[optB88-vdW] Sc2HfAg in P4/mmm, tetragonal (remark: doubtful): density of states within about 0.2 eV of the Fermi level = 1.074 states/eV per atom, mean Fermi velocity = 2.725 10⁵ m/s
[r2SCAN+rVV10] GeBi2Te4 in R-3m, rhombohedral (remark: without LO-TO splitting): highest zone-center phonon = 153 cm⁻¹; vs expt.: highest zone-centre phonon = 159.8 cm⁻¹ (single crystal, 4 K, Raman scattering)